Simulation summary

tetragonal silicon disulfide, biaxially strained by +1.6% in the (001) plane by r2SCAN meta-GGA (remark: without LO-TO splitting) => highest-frequency Γ mode without LO–TO splitting 545 1/cm; vs experiment: unstrained SiS2 (bulk chain structure of edge-sharing tetrahedra, Ibam): highest zone-centre phonon 630 cm⁻¹ (Raman)
Ga2Al3O8 [C2/m] by r2SCAN meta-GGA (remark: without LO-TO splitting) => highest-frequency Γ mode without LO–TO splitting 785 1/cm